DFT results

spinel magnesium cobaltite | DFT-r2SCAN | V/N 9.4 Å³/atom
DyNbO6Ti (space group P21/c) | DFT-r2SCAN | V/N 11.7 Å³/atom
LiSi7B6 (space group Cmce) | DFT-r2SCAN | V/N 13.8 Å³/atom
Mg4N12P6S (space group I-43m) | DFT-r2SCAN | V/N 12.3 Å³/atom; vs measured: volume 12.37 Å³/atom (diffraction)
Fe2GaAl2Te2 (space group P-3m1) | DFT-r2SCAN | V/N 21.6 Å³/atom
F3Nb2O3 (space group R-3m) | DFT-r2SCAN | V/N 15.6 Å³/atom
Ag2GeTe3 (space group Cmc21) | r2SCANh | V/N 31.3 Å³/atom
BaCu (space group P63/mmc) | DFT-r2SCAN | V/N 35.9 Å³/atom
VO2 (space group I-4m2) | DFT-r2SCAN | V/N 11.4 Å³/atom; vs measured: VO2 (P21/c): volume 9.84 Å³/atom (diffraction)
O9Rb2Si4 (space group C2/m) | DFT-r2SCAN | V/N 16.4 Å³/atom
GaMn2Mo3N (space group Fd-3m) | revTPSS | V/N 12.4 Å³/atom
NbO-type tungsten mononitride | DFT-r2SCAN | V/N 11.5 Å³/atom; vs measured: WN (P-6m2): volume 10.23 Å³/atom (diffraction)
gadolinium orthoferrite (space group P63cm) | r2SCAN+U | V/N 12.9 Å³/atom; vs measured: GdFeO3 (Pnma): volume 11.50 Å³/atom (diffraction)
Lu3Ge2Si2 (space group Immm) | DFT-r2SCAN | V/N 19.6 Å³/atom
N3SrTaZn (space group Cc) | DFT-HSE06 | V/N 15.4 Å³/atom
CuGe3N4 (space group Aea2) | r2SCAN+rVV10 | V/N 11.8 Å³/atom
O5Sn2Sr (space group Cmcm) | DFT-HSE06 | V/N 13.7 Å³/atom
Cu4Pt2Zn (space group C2/m) | DFT-r2SCAN | V/N 12.9 Å³/atom
La3Co2NbO9 (space group P21/c) | r2SCAN+U | V/N 12.8 Å³/atom
Lu2S5Zr (space group Pnma) | vdW-DF-cx | V/N 19.1 Å³/atom
BaCu6O4 (space group P21/c) | r2SCANh | V/N 14.6 Å³/atom
GaO4V2 (space group I41/amd) | DFT-r2SCAN | V/N 10.4 Å³/atom
Ag2GeSiTe6Zn2 (space group P1) | DFT-r2SCAN | V/N 29.9 Å³/atom
LaNb3O8 (space group Amm2) | DFT-r2SCAN | V/N 13.3 Å³/atom
Os11IrSi12 (space group P1) | DFT-r2SCAN | V/N 13.5 Å³/atom
AgO2 (space group P42/mnm) | DFT-r2SCAN | V/N 11.6 Å³/atom
MgBe3Te4 (space group Pm) | r2SCAN+rVV10 | V/N 24.9 Å³/atom
rhombohedral BaBiO3 (space group R-3) | DFT-r2SCAN | V/N 16.6 Å³/atom; vs measured: volume 16.52 Å³/atom (diffraction)
MoSeTe (space group P63mc) | r2SCAN+rVV10 | V/N 23.0 Å³/atom
AsGeInSn (space group R3m) | r2SCAN+rVV10 | V/N 28.3 Å³/atom
La2Ni2O12PbRu2Sr (space group R3) | DFT-r2SCAN | V/N 12.1 Å³/atom
LiSeSi (space group P-3m1) | r2SCAN+rVV10 | V/N 20.5 Å³/atom